First-principles data

We ran MS2 on WHf₂S₂Se₄ (P3m1) (remark: doubtful: it includes the strain energy of another functional's geometry) and found that its ΔHf is -0.95 eV/atom.

We ran DD-RSH-CAM on C₆H₁₁AuCl₂S₃ (P2₁2₁2₁) (+2% [001] uniaxial strain) and found that its theoretical band-gap energy is 6.34 eV.

When α-AgGaO2 (R-3m) (-0.8% uniaxial strain along [0001]) is calculated with r2SCAN, the mean atomic volume is 12.0 Å³ per atom. Experiment gives unstrained AgGaO2 (Pna21) a volume of 13.59 Å³/atom (293 K, diffraction).

We ran r2SCAN on TaCo5 (C2/m) and found that its ⟨dNN⟩ (Co site, 12-fold coordination) is 2.546 Å.

When Ni₄PdTi (F4̄3m) (+2.4% strain along the [001] axis, no transverse cell relaxation) is calculated with WC, the electronic density of states near the Fermi level (within about 0.2 eV) is 1.109 states/eV per atom.

We ran r2SCAN on VO₂ (vanadium dioxide) (Cmcm) ((001)-plane biaxial strain: +2.25%) and found that its unit-cell edge length a is 5.736 Å, its unit-cell edge length b is 8.468 Å, its unit-cell parameter c is 5.922 Å, its density is 3.830 g/cm3, its nearest-neighbor distance averaged over all atoms is 1.772 Å and its shortest V nearest-neighbour distance is 1.663 Å. In experiments on unstrained VO2 (P21/c), the density is 4.65 g/cm³ (specific gravity).

We ran rev-vdW-DF2 on SnPd₅Te₂ (I4/mmm) ((001)-plane biaxial strain: -2%) and found that its theoretical band-gap energy is 0.00 eV.

We ran optB88-vdW on CrIrTe (Cmcm) (at 6 GPa) and found that its mean atomic volume is 19.0 Å³ per atom.